When In₄CdPd [P4/mmm, #123] is calculated with PET-OMat-S (machine-learned potential), the bulk modulus K is 27 GPa.

We ran optB88-vdW on ordered Ga₀.₅Al₀.₅P [R3m, #160] and found that its me* is 0.35 m_0.

When V₂WHfC₄ [C2/m, #12] is calculated with PET-OMat-S (machine-learned potential), the ΔHf is -0.42 eV per atom.

We ran r2SCAN meta-GGA on LuScLa₂O₆ [Pm, #6] (constrained to the La₂YLuO₆ lattice) and found that its computed lowest direct bandgap is 4.406 eV.

When InZn₂Sb₂ [I4/mmm, #139] (under biaxial strain of +2.4% in the (110) plane) is calculated with r2SCAN meta-GGA, the lattice parameter along the a axis is 4.035 Å, the cell length c is 15.89 Å, the ρ is 6.289 g/cc, the average distance from each atom to its closest neighbor is 2.884 Å, the distance from antimony to the closest atom in its first coordination shell is 2.730 Å and the distance from antimony to the furthest atom in its first coordination sphere is 2.730 Å.

When GaIn₂PAs₂ [I4̄m2, #119] is calculated with revTPSS, the volume is 25.7 Å3/atom.

When Zr3AlN [Cmcm] (+3% uniaxial strain along [010]) is calculated with r2SCAN meta-GGA, the lattice parameter along the a axis is 3.348 Å, the lattice constant b is 11.89 Å, the cell length c is 8.915 Å, the ρ is 5.887 g/cc, the average distance from each atom to its closest neighbor is 2.401 Å and the distance from nitrogen to the closest atom in its first coordination shell is 2.272 Å. Experimentally, Zr3AlN (Cmcm) has a = 3.369, b = 11.498, c = 8.982 Å (single crystal, single-crystal X-ray diffraction, on the paper's own axes).

We ran DFT (PBEsol) on Al₃Ni₃PtCo [Amm2, #38] (biaxially strained by +1.5% in the (010) plane, cell otherwise fixed) and found that its D(E) averaged from about 0.2 eV below to about 0.2 eV above EF is 0.655 states/eV per atom, its E_strained − E_unstrained is 7.326 meV atom⁻¹ and its ⟨σ∥⟩ (tension positive) is 6.287 GPa.

When VCoTi₂Si₂ [R3m, #160] is calculated with DFT (PBEsol), the stiffness matrix element C13 is 88.61 GPa, the stiffness matrix element C33 is 244.5 GPa, the stiffness matrix element C44 is 75.74 GPa, the largest local spin magnetic moment μ_spin is 1.054 μ_B, the polycrystalline Poisson's ratio ν (Hill average) is 0.294 and the longitudinal sound velocity vl (polycrystalline) is 7.054 km s⁻¹.

We ran r2SCAN+D3(BJ)-ATM on GaSr₂P₂O₈F₂ [P2₁/c, #14] (under biaxial strain of -0.75% in the (001) plane) and found that its volume is 12.6 Å3/atom.

We ran r2SCAN meta-GGA on Ag₃Co₃W₂ [Amm2, #38] (+1.5% [100]/[001] shear strain) and found that its average distance from each atom to its closest neighbor is 2.461 Å, its distance from silver to the closest atom in its first coordination shell is 2.614 Å and its distance from silver to the furthest atom in its first coordination sphere is 2.969 Å.

We ran HSE06 hybrid DFT on NiHfSi₃ [P2/m, #10] (under biaxial strain of -1.6% in the (100) plane) and found that its D(E) averaged from about 0.2 eV below to about 0.2 eV above EF is 0.142 states/eV per atom, its E_strained − E_unstrained is 8.712 meV atom⁻¹ and its ⟨σ∥⟩ (tension positive) is -6.009 GPa.

When B₂SbAs [Cm, #8] (Cm-type order, 50% pairs of dissimilar atoms) is calculated with DFT (PBEsol), the volume is 15.6 Å3/atom.

We ran AM05 on TiBi₂CaO₆ [R3, #146] and found that its computed lowest direct bandgap is 3.140 eV.

We ran HSEsol+SOC on Ga₂Au₂Sr [P4/nmm, #129] (pressurized to 1 GPa) and found that its volume is 20.4 Å3/atom.

We ran DFT (PBEsol) on Y3GaSe2 [Immm] (at 1.5 GPa) and found that its computed band-gap energy is 0.00 eV.

When HgTeSe₂ [C2/m, #12] is calculated with rev-vdW-DF2, the bulk modulus K is 33 GPa.

We ran r2SCAN meta-GGA on Sn₂In₃PdAg₂Cu₄ [Pm, #6] (uniaxial strain ε = +3% along [001]) and found that its lattice parameter along the a axis is 7.551 Å, its lattice constant b is 4.318 Å, its cell length c is 14.71 Å, its ρ is 8.169 g/cc, its average distance from each atom to its closest neighbor is 2.604 Å and its distance from tin to the closest atom in its first coordination shell is 2.542 Å.

We ran r2SCAN meta-GGA on W₂HfTa [Fm3̄m, #225] and found that its ΔHf is 0.07 eV per atom.

When rock-salt TiC [Fm-3m] is calculated with PET-MAD-S 1.6 (machine-learned potential), the Hill-averaged shear modulus GH is 177.7 GPa, the Young's modulus (Voigt–Reuss–Hill average) is 430.1 GPa, the stiffness matrix element C11 is 500.7 GPa, the stiffness matrix element C12 is 120.8 GPa, the stiffness matrix element C44 is 170.0 GPa and the polycrystalline Poisson's ratio ν (Hill average) is 0.210. In the lab, it shows a shear modulus of 186 GPa (face centered cubic), a Young's modulus of 460 GPa (cubic, ceramic, approximate), a C11 of 500 GPa (NaCl structure), a C12 of 113 GPa (NaCl structure), a C44 of 175 GPa and a Poisson's ratio of 0.191 (NaCl type, 293 K).

When In₂CaSb [P4/mmm, #123] (pressurized to 3 GPa) is calculated with r2SCAN+rVV10+SOC (remark: doubtful), the Fermi-surface average of vF is 8.303 10⁵ m/s.

We ran DFT-LDA on beta-As₂Te₃ (uniaxial strain ε = +2.4% along [0001]) and found that its E_strained − E_unstrained is 1.780 meV atom⁻¹ and its axial stress under uniaxial loading (tensile positive) is 0.928 GPa.

We ran rev-vdW-DF2 on Zr3Rh2PdAlIn2 [Amm2] (+1% biaxial strain in the (001) plane) and found that its D(E) averaged from about 0.2 eV below to about 0.2 eV above EF is 0.539 states/eV per atom.

When K4In4As3P [P1] is calculated with MS1, the computed band-gap energy is 0.64 eV.